Calculations on TlYSe2 (space group I4/mcm) with GGA-PBEsol yield a theoretical band gap of 0.67 eV.
With GGA-PBEsol, we obtain for ordered Cd0.5Zn0.5Te (space group P-4m2) a theoretical band gap of 0.82 eV.
With HSE06@PBE, we obtain for KInSe2 (space group I4/mcm) (fixed TlInSe2 cell) a theoretical band gap of 2.66 eV. In experiments on KInSe2 (C2/c), the optical gap is 2.71 eV (at an unstated temperature, from a Tauc plot of absorption, on a film).
Calculations on LiPN2 (space group I-42d) with GW (G0W0@PBEsol) yield a theoretical band gap of 5.35 eV.
Calculations on rock-salt SrTe with GW (G0W0@LDA) yield a theoretical band gap of 2.74 eV. Experimentally, it has a smallest direct gap of 3.6 eV (optical spectroscopy).
Calculations on ZnO (space group F-43m) (at 6 GPa) with DFT-LDA yield a theoretical band gap of 0.66 eV. As measured, ZnO (zinc blende, F-43m) at ambient pressure has a band gap of 3.27 eV.
With GW (G0W0@PBE), we obtain for rock-salt CaTe (space group Fm-3m) a theoretical band gap of 2.75 eV. Measurements on CaTe (Fm-3m) find an optical gap of 4.1 eV.
Calculations on Nowotny–Juza LiZnP (-0.5% strain applied along the [001] axis) with PBE0 yield a theoretical band gap of 2.58 eV. Experiment gives unstrained LiZnP (half-Heusler, F-43m) a band gap of 2.04 eV.
With GGA-PBE, we obtain for ordered AlP0.5As0.5 (space group P-4m2) (+2% (001) biaxial strain) a theoretical band gap of 1.34 eV.
With GGA-PBE, we obtain for Pt2Cu3 (space group P-3m1) a theoretical band gap of 0.00 eV.
With r²SCAN, we obtain for TiW3Al2C2 (space group P3m1) a theoretical band gap of 0.00 eV.
Calculations on CsK2Sb (space group Fm-3m) with DFT-LDA yield a theoretical band gap of 0.91 eV. In experiments on CsK2Sb (Fm-3m), the band gap is 1.0 eV (cubic, p-type photocathode).
Calculations on tetragonal PdO (space group P4_2/mmc) with GGA-PBE yield a theoretical band gap of 0.00 eV. Experimentally, it has a band gap of 0.8 eV.
With GW (G0W0@PBE), we obtain for MgHgS2 (space group P-4m2) (-2% uniaxial strain along [001]) a theoretical band gap of 1.98 eV.
With r²SCAN, we obtain for rutile RuO2 (+1.5% (001) biaxial strain) a theoretical band gap of 0.00 eV. In the lab, unstrained RuO2 (rutile, P42/mnm) shows a band gap of 0 eV (metallic, no gap).
With HSE06@PBE, we obtain for MgO (space group Fm-3m) (at 4.5 GPa) a theoretical band gap of 6.76 eV. Experimentally, MgO (magnesia, Fm-3m) at ambient pressure has a band gap of 7.8 eV.
With HSE06@PBE, we obtain for GaBP2 (space group P3m1) (+2% (0001) biaxial strain) a theoretical band gap of 1.22 eV.
Calculations on CsCl-type CsBr (space group Pm-3m) with r²SCAN yield a theoretical band gap of 5.27 eV. In the lab, it shows a band gap of 7.3 eV (CsCl type, mostly low-temperature values).
With HSE06@PBE, we obtain for rock-salt NaF (+1% strain applied along the [111] axis) a theoretical band gap of 8.40 eV. When unstrained NaF (Fm-3m) is measured, the optical gap is 10.6 eV (lowest absorption peak).
With GW (G0W0@PBEsol), we obtain for zinc-blende ZnTe (at 1 GPa) a theoretical band gap of 2.34 eV. Experiment gives ZnTe (F-43m) at ambient pressure a band gap of 2.26 eV.
Calculations on KAuF4 (space group I4/mcm) with HSE06@PBE yield a theoretical band gap of 4.59 eV.
Calculations on ordered Si0.5Ge0.5 (space group P-6m2) with WC yield a theoretical band gap of 0.26 eV. In experiments on Si0.5Ge0.5 (alloy, amorphous), the optical gap is 1.43 eV (film, hydrogenated a-Si,Ge:H, about 50 at.% Ge, magnetron sputtered, Tauc plot).
With WC, we obtain for C15 Laves phase BaRh2 a theoretical band gap of 0.00 eV. Experiment gives BaRh2 (Fd-3m) a band gap of 0 eV (C15, a metal, no gap).
Calculations on rock-salt LaTe (-4.5% (111) biaxial strain) with r²SCAN yield a theoretical band gap of 0.00 eV. Experiment gives unstrained LaTe (NaCl type, Fm-3m) a band gap of 0 eV (a metal, no gap).
Calculations on NaTaN2 (space group R-3m) (-0.8% biaxial strain in the (11-20) plane) with GGA-PBEsol yield a theoretical band gap of 1.24 eV.
With HSE, we obtain for PbSb2O6 (space group P-31m) (at 6 GPa) a theoretical band gap of 3.00 eV. In the lab, PbSb2O6 (P-31m) shows an optical gap of 3.54 eV (taking the edge as indirect, at an unstated temperature, by diffuse reflectance, on a powder).
Calculations on Ti2CGe MAX phase (space group P63/mmc) (+3% biaxial strain in the (0001) plane, other dimensions held) with r²SCAN yield a theoretical band gap of 0.00 eV. Experiment gives unstrained Ti2CGe (P63/mmc) a band gap of 0 eV (a metal, no gap).
Calculations on NaCl-type BaTe (-1.5% strain applied along the [110] axis) with HSEsol yield a theoretical band gap of 2.13 eV.
With GGA-PBE, we obtain for α-alane (AlH3) (at 10 GPa) a theoretical band gap of 3.01 eV. Measurements on AlH3 (R-3c) at ambient pressure find an optical gap of 3.72 eV (powder, UV-vis diffuse reflectance absorption edge).
Calculations on beta-cristobalite SiO2 (space group I-42d) with HSE06@PBE yield a theoretical band gap of 7.63 eV. When SiO2 (phase not stated) is measured, the band gap is 9.0 eV (indirect).
With HSEsol, we obtain for cuprite (Cu2O) (+1% biaxial strain parallel to (001), zero out-of-plane strain) a theoretical band gap of 2.01 eV. As measured, unstrained Cu2O (Pn-3m) has a band gap of 2.2 eV (direct).
With HSE06@PBE, we obtain for half-Heusler LiZnAs (space group F-43m) (at 8 GPa) a theoretical band gap of 1.51 eV. Experiment gives LiZnAs (F-43m) at ambient pressure a band gap of 1.51 eV (300 K, optical absorption edge).